{"formula": "Pd5PtSnSi2", "sg": "Pm", "xc": "r²SCAN", "volume [Å³/atom]": 15.2}
{"formula": "Na12Fe12Te7SeO48", "sg": "R-3", "xc": "r2SCAN+rVV10", "bulk modulus [GPa]": 104}
{"formula": "Li2MgZrO4", "sg": "I-4m2", "case": "neutral missing O atom (v(O)), under oxygen-rich conditions", "xc": "HSE", "formation energy [eV]": 6.86}
{"formula": "Mg3Fe8Cr(SO4)8F8", "sg": "P-1", "xc": "r2SCAN+U", "theoretical band gap [eV]": 1.87}
{"formula": "BiAlO3 (010)", "sg": "Pmc21", "xc": "r²SCAN", "ionization potential [eV]": 5.48}
{"formula": "Cs2HgCd2Te4", "sg": "Ibam", "case": "(011) surface", "xc": "r2SCAN+rVV10", "surface energy [J/m2]": 0.32}
{"formula": "Ti5CN3", "sg": "P1", "xc": "r²SCAN", "bulk modulus [GPa]": 235}
{"formula": "MoSeCl", "sg": "F-43m", "xc": "r2SCAN+rVV10", "magnetic moment [μB/atom]": 0.00}
{"formula": "Fe32Ga4Al7Si21", "sg": "R3m", "xc": "r²SCAN", "volume [Å³/atom]": 10.6}
{"formula": "ZnGa2Cl4 (110)", "sg": "P21/c", "xc": "r2SCAN+rVV10", "surface energy [J/m2]": 0.15}
{"formula": "Li2(NH3)Te", "sg": "P3m1", "xc": "vdW-DF3-opt2", "formation energy [eV/atom]": -0.62}
{"formula": "LiIn5Se8", "sg": "F-43m", "xc": "G₀W₀@r2SCAN, before the exciton", "theoretical band gap by G0W0, before the exciton [eV]": 0.86}
{"formula": "Rb2CrSe3 (11-1)", "sg": "C2/m", "xc": "r2SCAN+rVV10", "ionization potential [eV]": 4.00}
{"formula": "B2 TiRu", "sg": "Pm-3m", "case": "(211) surface", "xc": "r²SCAN", "surface energy [J/m2]": 2.98}
{"formula": "Cu2CdSiS4", "sg": "Pnma", "xc": "HSE", "theoretical least direct gap [eV]": 2.17, "observed": "Cu2CdSiS4 (orthorhombic, Pmn21): band gap = 2.45 eV"}
{"formula": "NaYS2", "sg": "R-3m", "xc": "HSE", "theoretical band gap [eV]": 3.23, "observed": "NaYS2 (R-3m): band gap = 4.01 eV (doped, band edge in photoluminescence excitation)"}
{"formula": "InGa3O6", "sg": "P-1", "xc": "HSE", "magnetic moment [μB/atom]": 0.00}
{"formula": "β-TeO2", "sg": "Pbca", "xc": "r²SCAN", "volume [Å³/atom]": 15.9, "observed": "volume = 15.36 Å³/atom (diffraction)"}
{"formula": "Zr10InGa3C6Sb", "sg": "P3m1", "xc": "GGA-PBEsol", "formation energy [eV/atom]": -0.80}
{"formula": "TlBiS2", "sg": "R-3m", "case": "neutral missing Bi atom (v(Bi)), under bismuth-rich conditions", "xc": "r2SCAN+rVV10", "formation energy [eV]": 2.71}
{"formula": "Fe4Ni5Pt3", "sg": "Pmmm", "case": "neutral missing Fe atom (v(Fe)), under iron-rich conditions", "xc": "r²SCAN", "formation energy [eV]": 1.48}
{"formula": "TaTe", "sg": "P4/nmm", "case": "(001) surface", "xc": "r2SCAN+rVV10", "surface energy [J/m2]": 0.26}
{"formula": "ZrNb4Si2Sb", "sg": "I4/mcm", "xc": "r²SCAN", "bulk modulus [GPa]": 175}
{"formula": "Ti2AlSi3 (001)", "sg": "Amm2", "case": "slab: large", "xc": "learned potential, on a structure that it relaxed and DFT didn't", "adsorption energy of H by a learned potential, on a structure that it relaxed and DFT didn't [eV]": 0.24}
{"formula": "Sc2PtGe6 (150)", "sg": "Cmmm", "xc": "r²SCAN", "work function [eV]": 4.13}
{"formula": "NaMo3O2N2", "sg": "P21/m", "xc": "GGA-PBEsol", "density [g/cm³]": 7.61, "energy above competing phases [meV/atom]": 26, "states at Fermi level [per eV per atom]": 0.24}
{"formula": "In3AlO6", "sg": "Pnma", "xc": "HSE", "volume [Å³/atom]": 12.6}
{"formula": "Yb5Te4S", "sg": "R-3m", "xc": "HSE", "theoretical band gap [eV]": 0.81}
{"formula": "MgMo3N4", "sg": "P63mc", "xc": "GGA-PBEsol", "formation energy [eV/atom]": -0.60}
{"formula": "WSiO5", "sg": "P4/n", "case": "ion: Cu, by: interstitial, directions: 1", "xc": "a search for hops corrected in HSE06 (with a learned potential, which alone relaxed some or all structures)", "migration barrier for interstitial Cu along the easiest path, by HSE06 [eV]": 0.37}
{"formula": "ZrPdSi", "sg": "Pnma", "case": "neutral missing Zr atom (v(Zr)), under zirconium-rich conditions", "xc": "r²SCAN", "formation energy [eV]": 4.39}
{"formula": "Rb5AuSe2", "sg": "I4/mcm", "xc": "r2SCAN+rVV10", "density [g/cm³]": 4.61, "energy above competing phases [meV/atom]": 14, "cohesive energy [eV/atom]": 2.66}